Task: estimate the TASK result for Y3Fe2Mg in P4/mmm (remark: doubtful).
Answer: net magnetization 0.62 μ_B/atom

Task: estimate the HLE17 result for TbOF in #129 (in the unit cell of ErOF).
Answer: net magnetization 2.00 μ_B/atom

Task: estimate the DFT-PBEsol result for NiPd2Ta in #123 (-2.4% isotropic strain within the (001) plane).
Answer: net magnetization 0.03 μ_B/atom

Q: What does DFT-HSE06 give for rutile CrO2 (remark: not the ground state)?
A: The net magnetization is 0.00 μ_B/atom.
In experiments on it, the saturation moment per atom is 0.67 μB (rutile, magnetization).

Q: What does DFT (LDA) give for GaCoMn2 in #216 (+3.6% isotropic strain within the (001) plane) (remark: doubtful)?
A: The net magnetization is 0.51 μ_B/atom.
Experimentally, unstrained GaCoMn2 (F-43m) has a saturation moment per atom of 0.505 μB (polycrystal, SQUID magnetometry at 5 K in 5 T).

Q: What does HSEsol give for ErPtBi in F-43m?
A: The net magnetization is 1.00 μ_B/atom.

Task: estimate the PBEsol+SOC result for Mn3Nb2Ge in #166.
Answer: net magnetization 0.52 μ_B/atom

Task: estimate the DFT-r2SCAN result for CoFeEuP2 in #119.
Answer: net magnetization 1.42 μ_B/atom